{"formula": "Ta4Co6RhCu", "sg": "Cm", "xc": "DFT-PBEsol", "average Rh-site bond length (12 nearest neighbors) [angstrom]": 2.609}
{"formula": "alpha-MnTe", "sg": "P63/mmc", "xc": "WC", "average Fermi velocity [10⁵ m/s]": 2.804, "maximum atom-resolved spin moment [Bohr magnetons]": 4.067, "experimental value": "ordered moment = 4.35 μB (single crystal, for Mn, single-crystal neutron diffraction at 90 K)"}
{"formula": "ordered Zn0.5Cd0.5CO3", "sg": "R-3", "xc": "PET-OMat-S (machine-learned potential)", "mean atomic volume [A^3/atom]": 10.9}
{"formula": "ZrSn2S6", "sg": "C2/m", "case": "(001)-plane biaxial strain: -2.25%, cell clamped out of plane", "xc": "HSE06@PBE", "calculated minimum direct band gap [eV]": 2.240}
{"formula": "GaAlO3", "sg": "Cm", "xc": "GLLB-SC", "electron band mass [m0]": 0.37}
{"formula": "HfZrTi2O8", "sg": "I-4m2", "xc": "DFT-PBEsol", "mean atomic volume [A^3/atom]": 12.1}
{"formula": "V2Sn2S7Se", "sg": "P3m1", "case": "-1% uniaxial strain along [11-20]", "xc": "PBE+D3(BJ)", "maximum atom-resolved spin moment [Bohr magnetons]": 1.088, "total energy per atom referenced to zero strain [meV/atom]": 0.722, "σ_uniaxial (tensile > 0) [GPa]": -1.176}
{"formula": "ordered SnS0.5Se0.5", "sg": "R-3m", "xc": "RPBE", "remark": "doubtful: it includes the strain energy of another functional's geometry", "formation energy per atom [eV atom⁻¹]": -0.37}
{"formula": "SnO2", "sg": "Imma", "xc": "DFT-PBEsol", "mean atomic volume [A^3/atom]": 21.6, "experimental value": "SnO2 (P42/mnm): volume = 11.92 Å³/atom (diffraction)"}
{"formula": "Sr2Mn2O5", "sg": "Pbam", "xc": "DFT-PBEsol", "remark": "not the ground state", "a [angstrom]": 5.486, "b-axis lattice constant [angstrom]": 10.80, "cell length c [angstrom]": 3.775, "density [g/cc]": 5.421, "mean nearest-neighbour (NN) spacing [angstrom]": 2.053, "smallest separation between any manganese atom and another atom [angstrom]": 1.890, "experimental value": "a = 5.523, b = 10.761, c = 3.811 Å (diffraction, on the paper's own axes)"}
{"formula": "ordered PbHf0.5Ti0.5O3", "sg": "P4/mmm", "xc": "DFT-PBEsol", "a [angstrom]": 4.040, "cell length c [angstrom]": 7.991, "density [g/cc]": 9.379, "mean nearest-neighbour (NN) spacing [angstrom]": 2.137, "smallest separation between any lead atom and another atom [angstrom]": 2.771}
{"formula": "In2AlP3", "sg": "P3m1", "case": "(11-20) biaxial strain, ε = -1%", "xc": "GFN1-xTB (tight binding)", "total energy per atom referenced to zero strain [meV/atom]": 1.772, "average in-plane stress (tensile positive) [GPa]": -1.151}
{"formula": "IGZO", "sg": "R3m", "case": "(0001) biaxial strain, ε = +1.5%", "xc": "PBE+D3(BJ)", "mean atomic volume [A^3/atom]": 12.3}
{"formula": "TaSnSi8C10", "sg": "R3m", "xc": "GFN1-xTB (tight binding)", "calculated band-gap energy [eV]": 0.00}
{"formula": "wurtzite gallium phosphide", "xc": "RPBE", "mean atomic volume [A^3/atom]": 21.7, "experimental value": "GaP (F-43m): volume = 20.24 Å³/atom (diffraction)"}
{"formula": "barium iodide", "sg": "R-3m", "xc": "optB88-vdW", "formation energy per atom [eV atom⁻¹]": -2.32, "experimental value": "BaI2 (PbCl2 type, Pnma): formation enthalpy = -2.081 eV/atom (298 K)"}